r2SCAN+D3(BJ) predicts that monoclinic W4S3Se4Te (#8) (under uniaxial strain of +1.6% in the [010] direction) has a computed lowest direct bandgap of 1.215 eV.

HSE06@PBE predicts that trigonal InGa3Se2S2 (#156) has a computed lowest direct bandgap of 1.477 eV.

PBE0 gives In2Ga3AlAs6 (P3m1) (-0.5% biaxial strain in the (0001) plane) a computed lowest direct bandgap of 1.517 eV.

GW (G0W0@PBE) gives rutile titanium dioxide (#136) (+2.4% (001) biaxial strain) a computed lowest direct bandgap of 3.235 eV. As measured, unstrained TiO2 (rutile, P42/mnm) has a smallest direct gap of 3.2 eV.

r2SCAN meta-GGA predicts that rhombohedral lithium niobate (#161) (initial space group Cc) has a computed lowest direct bandgap of 4.073 eV. In the lab, it shows a smallest direct gap of 4.12 eV (optical absorption).

GW (G0W0@PBEsol) predicts that monoclinic GeSi11 (#8) (+3.6% (001) biaxial strain) has a computed lowest direct bandgap of 1.077 eV.

revPBE gives tetragonal ScAlN2 (#123) (-2.4% (100) biaxial strain) a computed lowest direct bandgap of 0.620 eV.

rev-vdW-DF2 predicts that hexagonal WMo3Te8 (#187) (-2.4% (0001) biaxial strain) has a computed lowest direct bandgap of 1.044 eV.

PBE+SOC gives trigonal In2GaP2Sb (#156) (remark: doubtful: the gap is so narrow that the bands may be crossed or inverted) a computed lowest direct bandgap of 0.029 eV.

DFT-LDA gives trigonal InGa3SeS3 (#156) (+0.8% (0001) biaxial strain) a computed lowest direct bandgap of 0.886 eV.

WC predicts that tetragonal BaCaZr2O6 (#121) has a computed lowest direct bandgap of 3.662 eV.

HSE06@PBE gives w-boron nitride (#186) (uniaxial strain ∥ [0001]: +3%, transverse dimensions constant) a computed lowest direct bandgap of 9.293 eV. When BN (hexagonal (h-BN), P63/mmc) is measured, the smallest direct gap is 6.4 eV (film, 300 K, photocurrent spectroscopy).